First-principles data

Calculations on Cd2AsCl (space group P3m1) (-1.2% biaxial strain in the (0001) plane) with PBE yield a lattice constant a of 4.438 Å, a lattice constant c of 7.136 Å, a density of 4.572 g/cm³, a mean distance to the nearest neighbour of 2.631 Å, a shortest distance from As to its first shell of neighbours of 2.567 Å and a longest distance from As to its first shell of neighbours of 2.578 Å. With PBE, we obtain for Li2BiPO6 (space group P4/m) (at 6 GPa) a lattice constant a of 5.106 Å, a lattice constant c of 3.982 Å, a density of 5.596 g/cm³, a mean distance to the nearest neighbour of 1.891 Å and a mean distance from the P site to its 6 nearest neighbours of 1.767 Å. With PBE+D3(BJ), we obtain for VPtS2Se2 (space group P-3m1) a lattice constant a of 3.514 Å, a lattice constant c of 20.98 Å, a density of 6.930 g/cm³, a mean distance to the nearest neighbour of 2.439 Å, a shortest distance from V to its first shell of neighbours of 2.413 Å and a longest distance from V to its first shell of neighbours of 2.511 Å. With PBE, we obtain for antifluorite Li2Se (space group Fm-3m) a lattice constant a of 6.009 Å, a density of 2.843 g/cm³ and a mean distance to the nearest neighbour of 2.602 Å. Experimentally, Li2Se (Fm-3m) has a = 6.005 Å (antifluorite) and a density of 2.83 g/cm³ (fluorite, X-ray). With PBE, we obtain for Cs2Sn2Br3I3 (space group Pmmm) a lattice constant a of 5.887 Å, a lattice constant b of 6.147 Å, a lattice constant c of 12.65 Å, a density of 4.078 g/cm³, a mean distance to the nearest neighbour of 3.265 Å and a shortest distance from Cs to its first shell of neighbours of 4.219 Å. Calculations on SrPbHfZrO6 (space group R3m) with PBE yield a lattice constant a of 5.888 Å, a lattice constant c of 14.61 Å, a density of 7.505 g/cm³ and a mean distance to the nearest neighbour of 2.155 Å. With r²SCAN, we obtain for Ag2Nb3S6Te (space group Amm2) (+3% biaxial strain in the (001) plane) a lattice constant a of 8.468 Å, a lattice constant b of 10.27 Å, a lattice constant c of 5.676 Å, a density of 5.479 g/cm³, a mean distance to the nearest neighbour of 2.521 Å and a shortest distance from Ag to its first shell of neighbours of 2.667 Å. With PBE+D3(BJ), we obtain for 1T'-TaTe2 (space group C2/m) (-3% uniaxial strain along [100]) a lattice constant a of 14.06 Å, a lattice constant b of 3.641 Å, a lattice constant c of 9.263 Å, a density of 9.730 g/cm³, a mean distance to the nearest neighbour of 2.734 Å and a shortest distance from Ta to its first shell of neighbours of 2.668 Å. When TaTe2 (C2/m) is measured, a = 14.76, b = 3.63, c = 9.32 Å (X-ray diffraction at room temperature, on the paper's own axes). When unstrained TaTe2 (C2/m) is measured, the density is 9.4 g/cm³. Calculations on Ga3NPAs (space group P3m1) (-2.4% biaxial strain in the (11-20) plane) with PBE yield a lattice constant a of 3.694 Å, a lattice constant c of 9.011 Å, a density of 5.025 g/cm³, a mean distance to the nearest neighbour of 2.169 Å, a shortest distance from N to its first shell of neighbours of 1.954 Å and a longest distance from N to its first shell of neighbours of 2.252 Å. Calculations on tin(II) oxide (space group Pmn21) with rev-vdW-DF2 yield a lattice constant a of 3.365 Å, a lattice constant b of 5.864 Å, a density of 5.873 g/cm³ and a mean distance to the nearest neighbour of 2.149 Å. In the lab, SnO (cubic or tetragonal) shows a density of 6.446 g/cm³. With r²SCAN, we obtain for Pd3Ni (space group C2/c) a lattice constant a of 9.402 Å, a lattice constant b of 5.429 Å, a lattice constant c of 4.740 Å, a density of 11.08 g/cm³, a mean distance to the nearest neighbour of 2.643 Å and a β of the conventional cell of 110.5 °. Calculations on Cr2W2O9 (space group Fddd) with PBE+U yield a lattice constant a of 6.741 Å, a lattice constant b of 7.007 Å and a lattice constant c of 30.26 Å. Calculations on TiCo6Ge3Si3 (space group P3m1) with PBE yield a lattice constant a of 4.954 Å, a lattice constant c of 7.570 Å, a density of 7.261 g/cm³ and a mean distance to the nearest neighbour of 2.391 Å. Calculations on KBa2Ni3O6 (space group Fmmm) with PBE+U yield a lattice constant a of 8.624 Å, a lattice constant b of 11.18 Å and a lattice constant c of 15.16 Å. Calculations on Bi2SbTe3 (space group P3m1) (+1% biaxial strain in the (0001) plane) with PBE+D3(BJ) yield a lattice constant a of 4.423 Å, a lattice constant c of 23.40 Å, a density of 7.727 g/cm³, a mean distance to the nearest neighbour of 3.084 Å, a shortest distance from Bi to its first shell of neighbours of 3.066 Å and a longest distance from Bi to its first shell of neighbours of 3.472 Å. With r²SCAN, we obtain for AlGaB4N6 (space group Pm) (-3% biaxial strain in the (001) plane) a lattice constant a of 4.639 Å, a lattice constant b of 2.682 Å, a lattice constant c of 6.885 Å, a density of 4.341 g/cm³, a mean distance to the nearest neighbour of 1.584 Å and a shortest distance from N to its first shell of neighbours of 1.502 Å. Calculations on RuCo (space group R-3m) with PBE yield a lattice constant a of 2.623 Å, a lattice constant c of 12.59 Å, a density of 10.62 g/cm³ and a mean distance to the nearest neighbour of 2.588 Å. Calculations on Mn2PtGa (space group Pmmm) (-2% uniaxial strain along [010]) with PBEsol yield a lattice constant a of 2.764 Å, a lattice constant b of 3.680 Å, a lattice constant c of 5.299 Å, a density of 11.54 g/cm³, a mean distance to the nearest neighbour of 2.640 Å and a shortest distance from Mn to its first shell of neighbours of 2.631 Å. Calculations on ordered PbTe0.5S0.5 (space group R-3m) (+1% uniaxial strain along [11-20]) with PBEsol yield a lattice constant a of 4.358 Å, a lattice constant c of 21.21 Å, a density of 8.146 g/cm³, a mean distance to the nearest neighbour of 3.025 Å, a shortest distance from Pb to its first shell of neighbours of 2.969 Å and a longest distance from Pb to its first shell of neighbours of 3.193 Å. With r²SCAN, we obtain for Mg3GaAlO6 (space group R3m) (+1% uniaxial strain along [0001]) a lattice constant a of 3.171 Å, a lattice constant c of 41.11 Å, a density of 3.697 g/cm³, a mean distance to the nearest neighbour of 1.938 Å, a shortest distance from Al to its first shell of neighbours of 2.046 Å and a longest distance from Al to its first shell of neighbours of 2.047 Å. With PBE, we obtain for Cs2MnS2 (space group Ibam) (-1% uniaxial strain along [001]) a lattice constant a of 7.489 Å, a lattice constant b of 14.00 Å, a lattice constant c of 6.460 Å, a density of 3.773 g/cm³, a mean distance to the nearest neighbour of 2.882 Å and a shortest distance from S to its first shell of neighbours of 2.449 Å. Measurements on Cs2MnS2 (Ibam) find a = 7.589, b = 13.781, c = 6.414 Å (diffraction, on the paper's own axes). With PBEsol, we obtain for zinc telluride (space group P6422) a lattice constant a of 4.266 Å, a lattice constant c of 9.575 Å, a density of 6.371 g/cm³ and a mean distance to the nearest neighbour of 2.664 Å. In the lab, ZnTe (zinc blende, F-43m) shows a density of 5.54 g/cm³. Calculations on Sr2HfTiO6 (space group Pmm2) (+1.5% biaxial strain in the (100) plane) with PBEsol yield a lattice constant a of 3.974 Å, a lattice constant b of 8.052 Å, a lattice constant c of 4.119 Å, a density of 6.270 g/cm³, a mean distance to the nearest neighbour of 2.086 Å and a shortest distance from Hf to its first shell of neighbours of 1.998 Å. With PBEsol, we obtain for CsCl-type ruthenium monoaluminide (+0.5% biaxial strain in the (111) plane) a lattice constant a of 2.983 Å, a density of 8.009 g/cm³, a mean distance to the nearest neighbour of 2.570 Å, a shortest distance from Ru to its first shell of neighbours of 2.570 Å, a longest distance from Ru to its first shell of neighbours of 2.588 Å and a strain normal to the (111) plane of -0.315 %. Experimentally, unstrained RuAl (Pm-3m) has a = 2.992 Å (diffraction). Experimentally, unstrained RuAl (B2, Pm-3m) has a density of 7.95 g/cm³. With PBE, we obtain for an atomically thin sheet of As4P3Br3 (+2.4% uniaxial strain along a shortest lattice vector) a lattice constant a of 3.737 Å, a lattice constant b of 24.64 Å, a mean distance to the nearest neighbour of 2.509 Å, a height between the outermost atoms of 4.235 Å, a shortest distance from Br to its first shell of neighbours of 2.673 Å and a longest distance from Br to its first shell of neighbours of 2.839 Å. Calculations on In5PAs2Sb2 (space group R3m) with PBE yield a lattice constant a of 4.466 Å, a lattice constant c of 54.82 Å, a density of 5.252 g/cm³, a mean distance to the nearest neighbour of 2.701 Å, a shortest distance from In to its first shell of neighbours of 2.578 Å and a longest distance from In to its first shell of neighbours of 2.869 Å. With PBEsol, we obtain for stannite copper zinc tin sulphide a lattice constant a of 5.379 Å, a lattice constant c of 10.78 Å, a density of 4.679 g/cm³, a mean distance to the nearest neighbour of 2.305 Å, a shortest distance from Sn to its first shell of neighbours of 2.443 Å and a longest distance from Sn to its first shell of neighbours of 2.443 Å. As measured, it has a = 5.427, c = 10.848 Å (kesterite, powder, X-ray diffraction) and a density of 4.567 g/cm³ (kesterite, powder, X-ray density, X-ray diffraction). Calculations on KPdNiF5 (space group Imma) with PBE+U yield a lattice constant a of 6.151 Å, a lattice constant b of 7.401 Å and a lattice constant c of 10.70 Å. With PBE, we obtain for tausonite (strontium titanium trioxide) (-3% uniaxial strain along [111]) a lattice constant a of 3.922 Å, a density of 5.057 g/cm³, a mean distance to the nearest neighbour of 2.116 Å, a shortest distance from O to its first shell of neighbours of 1.961 Å, a longest distance from O to its first shell of neighbours of 1.961 Å and a mean transverse strain of 0.731 %. As measured, unstrained SrTiO3 (Pm-3m) has a density of 5.12 g/cm³ (293 K). As measured, unstrained SrTiO3 (perovskite, Pm-3m) has a = 3.92 Å (cubic perovskite cell). Calculations on CsCl-type CuZr (+3% biaxial strain in the (111) plane) with LDA yield a lattice constant a of 3.227 Å, a density of 7.668 g/cm³, a mean distance to the nearest neighbour of 2.686 Å, a shortest distance from Cu to its first shell of neighbours of 2.686 Å and a longest distance from Cu to its first shell of neighbours of 2.829 Å. When unstrained CuZr (CsCl type, Pm-3m) is measured, a = 3.262 Å. When unstrained CuZr (amorphous, metallic glass) is measured, the density is 7.33 g/cm³. Calculations on TaCrC2 (space group P-6m2) (at 10 GPa) with PBE yield a lattice constant a of 3.527 Å, a lattice constant c of 4.179 Å, a density of 9.476 g/cm³, a mean distance to the nearest neighbour of 2.037 Å, a shortest distance from Ta to its first shell of neighbours of 2.037 Å and a longest distance from Ta to its first shell of neighbours of 2.089 Å. With PBE, we obtain for NbMoAl4 (space group F222) (at 10 GPa) a lattice constant a of 4.934 Å, a lattice constant b of 8.183 Å, a lattice constant c of 8.968 Å, a density of 5.444 g/cm³, a mean distance to the nearest neighbour of 2.647 Å and a shortest distance from Mo to its first shell of neighbours of 2.649 Å.